{"formula": "Pb2Sn4SSe5", "sg": "P1", "case": "Bi substituting for Se (site 3 of 5), 1 in 10", "xc": "DFT (PBEsol)", "substitution energy E_sub [eV]": 1.7}
{"formula": "GaIn2As3", "sg": "P2_1, No. 4", "case": "point defect As_i^×, cell size N_atoms = 24", "xc": "HISS", "theoretical largest spacing between adjacent energy levels near the Fermi level [eV]": 0.540, "theoretical HOMO-LUMO gap [eV]": 0.540, "total spin moment per cell [Bohr magnetons]": 1, "highest spin magnetic moment among all atomic sites [Bohr magnetons]": 0.215}
{"formula": "CoSe2", "sg": "P-3m1, No. 164", "xc": "r2SCAN+rVV10", "cell volume per atom [Å^3/atom]": 18, "experiment": "CoSe2 (Pa-3): volume = 16.76 Å³/atom (diffraction)"}
{"formula": "Ni2Nb3", "sg": "I4/mmm, No. 139", "case": "(110) facet, thickness t = 9.0 Å", "xc": "hybrid DFT (HSE06)", "remark": "doubtful: it includes the strain energy of another functional's geometry", "surface energy [J m⁻²]": 2.2}
{"formula": "BiYO3", "sg": "R-3, No. 148", "case": "(10-11) facet, thickness t = 9.8 Å", "xc": "DFT (r2SCAN)", "conduction band minimum below the vacuum level [eV]": 2.8}
{"formula": "Zr2Hf3CN4", "sg": "R3m, No. 160", "case": "point defect C_N^× (site 2 of 4), cell size N_atoms = 30", "xc": "r2SCAN+D3(BJ)-ATM", "N(E) within ~0.4 eV of E_F [states/eV per atom]": 0.245}
{"formula": "alpha-PbO2", "sg": "Pbcn, No. 60", "case": "point defect In_Pb, 1-in-8 replacement", "xc": "DFT (r2SCAN)", "substitution energy E_sub [eV]": -0.2}
{"formula": "CaAuSb", "sg": "P63mc", "case": "(10-10) surface, 12.1 Å film", "xc": "PET-OMAD-S (machine-learned potential)", "surface energy [J m⁻²]": 0.9}
{"formula": "RhPoAt", "sg": "C2/m, No. 12", "case": "sheet, 3-layer stack", "xc": "N12-SX", "theoretical electronic band gap [eV]": 0.7}
{"formula": "AuSrSi", "sg": "P3m1, No. 156", "case": "point defect V_Si^×, cell size N_atoms = 54", "xc": "DFT (r2SCAN)", "mean outward displacement of first-shell atoms from the defect site [Å]": 0.306, "maximum host-atom displacement Δr_max [Å]": 0.306}
{"formula": "Cd4Se3Te", "sg": "Pc", "case": "S substituting for Se (site 1 of 3), 1 in 12", "xc": "hybrid DFT (HSE06)", "theoretical largest spacing between adjacent energy levels near the Fermi level [eV]": 1.415, "theoretical HOMO-LUMO gap [eV]": 1.415}
{"formula": "AlMo2", "sg": "P-3m1, No. 164", "case": "(10-11) facet, thickness t = 4.4 Å", "xc": "PET-MAD-S 1.6 (machine-learned potential)", "surface energy [J m⁻²]": 2.7}
{"formula": "Ru4PdSi5", "sg": "P4/mmm", "case": "(110) surface, 8.3 Å film", "xc": "optB88-vdW", "N(E) within ~0.2 eV of E_F [states/eV per atom]": 0.434}
{"formula": "Nb2HfSi2", "case": "(100) film, ~10 Å thick, indexed on the ordered crystal's axes", "xc": "mBEEF", "N(E) within ~0.2 eV of E_F [states/eV per atom]": 0.706}
{"formula": "ZnPt3Ti2", "sg": "C2/m, No. 12", "case": "(100) facet, thickness t = 8.2 Å", "xc": "SOGGA", "WF [eV]": 4.2}
{"formula": "Ti5Se2S2", "sg": "C2/m", "xc": "PET-OMAD-S (machine-learned potential)", "heat of formation [eV/atom]": -1.3}